| crystal | symmetry | case | lab value | method | remark | mean atomic volume [Å³ per atom] |
|---|---|---|---|---|---|---|
| Ga4B3As7 | R3m | -2% biaxial strain in the (0001) plane | - | DFT-PBEsol | - | 18.1 |
| Cr3FeCo4 | I4/mmm | -3% biaxial strain in the (001) plane | - | DFT-PBEsol | doubtful | 10.1 |
| GeI3 | R-3 | -3% biaxial strain in the (10-10) plane | - | r2SCAN+D3(BJ) | - | 40.9 |
| LiY2RuO6 (lithium yttrium ruthenium oxide) | C2/m | at 5 GPa | - | DFT-PBEsol | - | 10.7 |
| RaO | P63/mmc | - | - | PET-MAD-S 1.6 (machine-learned potential) | - | 22.6 |
| CaFePtSi2 (calcium iron platinum silicide) | I-4m2 | - | - | DFT-r2SCAN | - | 16.1 |
| SrSn2Se3 (strontium tin selenide) | Immm | - | - | DFT-r2SCAN | - | 28.8 |
| Ge2TeS3 | C2 | +1% uniaxial strain along [010] | - | DFT-PBEsol | - | 26.4 |
| Ca2RuCuO6 (calcium ruthenium copper oxide) | R3 | - | - | MACE-MPA-0 (machine-learned potential) | - | 11.9 |
| K2NiF4-type strontium orthostannate | I4/mmm | at 6 GPa | - | DFT-r2SCAN | - | 14.3 |
| rhombohedral silver bismuth selenide | - | at 3 GPa | AgBiSe2 (R-3m) at ambient pressure: volume = 24.77 Å³/atom (diffraction) | MACE-MPA-0 (machine-learned potential) | - | 24.1 |
| W5Ge3 (tungsten germanide) | I4/mcm | - | - | DFT-r2SCAN | - | 15.1 |
| AgVF6 | R-3 | - | - | DFT-PBEsol | - | 14.2 |
| Ti2Co4ZnAl intermetallic | P4/mmm | - | - | DFT-PBEsol | - | 11.8 |
| Rh5Cu2 intermetallic | Immm | - | - | PET-OMat-S (machine-learned potential) | - | 13.5 |
| MgHfCu4 intermetallic | F-43m | - | - | DFT-PBEsol | - | 14.0 |